First-principles data

Measurements on Fe2B (I4/mcm) find an ordered moment of 1.9 μB (tetragonal CuAl2-type, for Fe).
Q: What does GGA-PBE give for Fe2B [I4/mcm]?
A: The near-Fermi-level density of states (DOS, window half-width ≈ 0.2 eV) is 0.695 states/eV per atom, the spin polarization near the Fermi level is -17.44 % and the maximum local spin moment is 1.929 Bohr magnetons.

Q: What does LDA give for a (001)-oriented surface of W2Mo [Fmmm] (thickness t = 6.7 Å)?
A: The near-Fermi-level density of states (DOS, window half-width ≈ 0.2 eV) is 0.894 states/eV per atom.

Task: estimate the GGA-PBEsol result for PdNiGeSi [P21/m].
Answer: near-Fermi-level density of states (DOS, window half-width ≈ 0.2 eV) 0.368 states/eV per atom

Task: estimate the LDA result for a (001)-oriented surface of TiCu2 [Cmcm] (thickness t = 4.4 Å) (remark: doubtful: this method may have relaxed the cell to another structure than the given one).
Answer: near-Fermi-level density of states (DOS, window half-width ≈ 0.2 eV) 0.874 states/eV per atom

Q: What does LDA give for a (110)-oriented surface of IrNiSi2 [Pmm2] (thickness t = 8.9 Å)?
A: The near-Fermi-level density of states (DOS, window half-width ≈ 0.2 eV) is 0.322 states/eV per atom.

Q: What does GGA-PBEsol give for a (110)-oriented surface of CrRu2Si [Fm-3m] (thickness t = 6.2 Å) (remark: not the ground state)?
A: The near-Fermi-level density of states (DOS, window half-width ≈ 0.2 eV) is 1.138 states/eV per atom, the spin polarization near the Fermi level is 44.56 % and the maximum local spin moment is 1.995 Bohr magnetons.

Q: What does r²SCAN+SOC give for a (110)-oriented surface of fcc Au (thickness t = 7.2 Å)?
A: The near-Fermi-level density of states (DOS, window half-width ≈ 0.2 eV) is 0.320 states/eV per atom.

Task: estimate the r²SCAN result for tetragonal GeAs.
Answer: near-Fermi-level density of states (DOS, window half-width ≈ 0.2 eV) 0.238 states/eV per atom and average electron speed at the Fermi level 14.17 10⁵ m/s

Q: What does RPBE give for Ta2NbSi6 [C222]?
A: The near-Fermi-level density of states (DOS, window half-width ≈ 0.2 eV) is 0.367 states/eV per atom.

Task: estimate the r²SCAN result for a 2D form of NbSSe [Pm] (number of layers: 2).
Answer: near-Fermi-level density of states (DOS, window half-width ≈ 0.2 eV) 0.705 states/eV per atom

Task: estimate the PW91 result for a slab cut parallel to the (001) plane of Co (ca. 12 Å thick, outermost cobalt exchanged for nickel).
Answer: near-Fermi-level density of states (DOS, window half-width ≈ 0.2 eV) 1.313 states/eV per atom, spin polarization near the Fermi level -75.64 % and maximum local spin moment 1.673 Bohr magnetons

Task: estimate the GGA-PBE result for a (001) film of ZrNi (about 8 Å thick).
Answer: near-Fermi-level density of states (DOS, window half-width ≈ 0.2 eV) 0.952 states/eV per atom

Task: estimate the vdW-DF-cx result for CuRu3 [Pm-3m].
Answer: near-Fermi-level density of states (DOS, window half-width ≈ 0.2 eV) 1.565 states/eV per atom, average electron speed at the Fermi level 3.023 10⁵ m/s, spin polarization near the Fermi level 9.58 % and maximum local spin moment 0.396 Bohr magnetons

Task: estimate the GGA-PBEsol result for a (0001)-oriented surface of LiFe6Ge4 [R-3m] (thickness t = 6.4 Å).
Answer: near-Fermi-level density of states (DOS, window half-width ≈ 0.2 eV) 0.810 states/eV per atom, spin polarization near the Fermi level -34.41 % and maximum local spin moment 1.896 Bohr magnetons

Task: estimate the GGA-PBE result for the (110) surface of B2 WMo [Pm-3m] (17.9 Å film).
Answer: near-Fermi-level density of states (DOS, window half-width ≈ 0.2 eV) 0.641 states/eV per atom

Task: estimate the PBEsol+SOC result for Lu [P63/mmc].
Answer: near-Fermi-level density of states (DOS, window half-width ≈ 0.2 eV) 1.647 states/eV per atom and average electron speed at the Fermi level 2.958 10⁵ m/s